DFT results

* Ni3OF5 in P2/m: r²SCAN+U volume 11.0 Å³ per atom
* CeSrBr6 in C2/m: r²SCAN+rVV10 volume 36.2 Å³ per atom
* SnGa5Ca2 in Cmcm: r2SCAN meta-GGA volume 22.1 Å³ per atom
* Pd5Ni2La4 in P2/m: r2SCAN meta-GGA volume 21.5 Å³ per atom
* Ca2Pt7ZnP3 in I-4m2: r2SCAN meta-GGA volume 16.7 Å³ per atom
* IrRh6Ti in Fm-3m: r2SCAN meta-GGA volume 13.9 Å³ per atom
* Np2AcK3S6 in C2/m: r²SCAN+rVV10 volume 28.2 Å³ per atom
* Y3La2 in R-3m: r2SCAN meta-GGA volume 35.1 Å³ per atom
* C11H18N4O5SZn in P-1: r²SCAN+rVV10 volume 9.0 Å³ per atom
* CuTi3Sn2P6O24 in P1: r²SCAN+U volume 13.0 Å³ per atom
* Ir2MnTi in Fm-3m: r2SCAN meta-GGA volume 14.5 Å³ per atom
* Zn4PdNi2 in I4/mmm: r2SCAN meta-GGA volume 13.8 Å³ per atom
* V6CoRh5 in Immm: r2SCAN meta-GGA volume 13.2 Å³ per atom
* PdRh4Nb5 in P4/mmm: r2SCAN meta-GGA volume 15.7 Å³ per atom
* Ba7As4O in C2/m: r²SCAN+rVV10 volume 36.1 Å³ per atom
* LaSrSi4 in I-4m2: r2SCAN meta-GGA volume 22.4 Å³ per atom
* Al3ZnRh4 in Pmmm: r2SCAN meta-GGA volume 13.2 Å³ per atom
* Sn2Rh3Ca in P6mm: r2SCAN meta-GGA volume 19.9 Å³ per atom
* Tl2Ca3F8 in C2/m: r²SCAN+rVV10 volume 19.4 Å³ per atom
* ThPd3Cs2S6 in Fmmm: r²SCAN+rVV10 volume 26.7 Å³ per atom
* K2AgI4 in P21/m: r²SCAN+rVV10 volume 38.1 Å³ per atom
* KUO3I in P21/m: r2SCAN meta-GGA volume 22.9 Å³ per atom
* TaMoIr2 in I4/mmm: r2SCAN meta-GGA volume 15.3 Å³ per atom
* Pd6Ba2SiP in R-3m: r2SCAN meta-GGA volume 20.6 Å³ per atom
* SnIrP in P2_1/c: r2SCAN meta-GGA volume 19.0 Å³ per atom
* Pt4TiLi3 in I4/mmm: r2SCAN meta-GGA volume 13.3 Å³ per atom
* PtPd2NaSi2 in Imm2: r2SCAN meta-GGA volume 16.3 Å³ per atom
* C4H5N5O2 in P2_1/c: r²SCAN+rVV10 volume 9.6 Å³ per atom [expt.: volume = 10.53 Å³/atom (298 K, diffraction)]
* NiCo3Mn4 in P4/mmm: r2SCAN meta-GGA volume 11.7 Å³ per atom
* La3CoIn3Sn2 in P-62m: r2SCAN meta-GGA volume 26.7 Å³ per atom
* PdFe2 in Fd-3m: r2SCAN meta-GGA volume 13.1 Å³ per atom
* Np2MgK3O9 in P3m1: r²SCAN+U volume 14.3 Å³ per atom